At the r2SCAN level, VCoGe (space group P4/nmm) shows a density of states within about 0.4 eV of the Fermi level of 0.479 states/eV per atom and an energy relative to the F-43m order of 387.6 meV/atom.

According to r2SCAN, Cu₆BiSbSe₈ (space group Amm2) has a volume of 23.2 Å³/atom.

At the EAM (force field) level, FePd₆Ni₂ (space group Fmmm) ((001) plane strained biaxially by +1.2%) shows a volume of 13.8 Å³/atom.

At the PBEsol level, SrNa2S2 (space group P-3m1) shows a bulk modulus of 39 GPa.

According to HSE06, Mg₂YBiO₆ (space group R3) has a mean electron effective mass of 0.53 m_e.

At the r2SCAN level, Ta₂WMoN₄ (space group P3m1) (under an applied pressure of 2 GPa) shows a density of states within about 0.2 eV of the Fermi level of 0.291 states/eV per atom.

At the r2SCAN level, HfTiC (space group P4/nmm) shows a density of states within about 0.2 eV of the Fermi level of 0.526 states/eV per atom.

According to PBEsol, NaScSe₂ (space group P3m1) (with the lattice vectors of CuScSe₂) has a mean distance to the nearest neighbour of 2.476 Å and a mean distance from the Na site to its 4 nearest neighbours of 2.506 Å.

At the EAM (force field) level, Fe₂Pd₃Ni₃ (space group Pm) (+1.5% biaxial strain parallel to (001), zero out-of-plane strain) shows an energy relative to the unstrained cell of 6.007 meV/atom and a mean in-plane stress, positive in tension of 4.861 GPa.

At the TASK level, C₂H₁₂N₁₂O₄ (space group C2/c) (under an applied pressure of 4 GPa) shows a calculated smallest direct gap of 2.378 eV.

According to AM05, Zn6Hg2S6TeSe (space group Imm2) (+1.6% biaxial strain in the (001) plane) has a mean electron effective mass of 0.10 m_e.

At the rev-vdW-DF2 level, AlGeS₃ (space group P3̄1m) (with the lattice vectors of InGeS₃) shows a Poisson's ratio (Hill average) of 0.195.

According to PET-MAD-S 1.6 (machine-learned potential), Ti₂Pd₃NiGe₃ (space group Amm2) ((001) plane strained biaxially by -1.5%) has an energy relative to the unstrained cell of 4.874 meV/atom and a mean in-plane stress, positive in tension of -3.435 GPa.

According to PET-OMat-S (machine-learned potential), CoRh (space group P3̄m1) has a lowest optical phonon at the zone centre (negative if imaginary) of 104.5 cm⁻¹.

At the PBEsol+D3(BJ) level, KNaSr₂Cl₆ (space group R3) ([112̄0] axis strained uniaxially by +0.75%) (remark: doubtful) shows a hole mass (harmonic mean over directions) of 1.775 m_e.

Measurements on SnO2 (P42/mnm) find a volume of 11.91 Å³/atom (diffraction). At the MS-B86bl level, α-PbO2-type SnO₂ (space group Pbcn) shows a volume of 12.2 Å³/atom.